As measured, LaGaO3 (Pnma) has a volume of 11.78 Å³/atom (diffraction). lanthanum gallate (#194) was studied in r²SCAN, where its volume equals 14.2 Å3/atom. Within r²SCAN, ZrSe2 (Pbca) (remark: without LO-TO splitting) is found to have a maximum zone-center phonon frequency (no LO-TO splitting) of 264 cm-1. Within r2SCAN+rVV10, zinc tungsten oxide (Zn<sub>2</sub>WO<sub>4</sub>) (#15) is found to have an enthalpy of formation of -1.78 eV atom⁻¹. Ta10CoIr (C2/m) was studied in PBEsol+DMFT, where its largest long-lived d-shell local moment in the paramagnetic state equals 0.492 μB, its instantaneous d-shell moment (maximum over sites) equals 1.560 μB and its QP mass enhancement equals 1.179.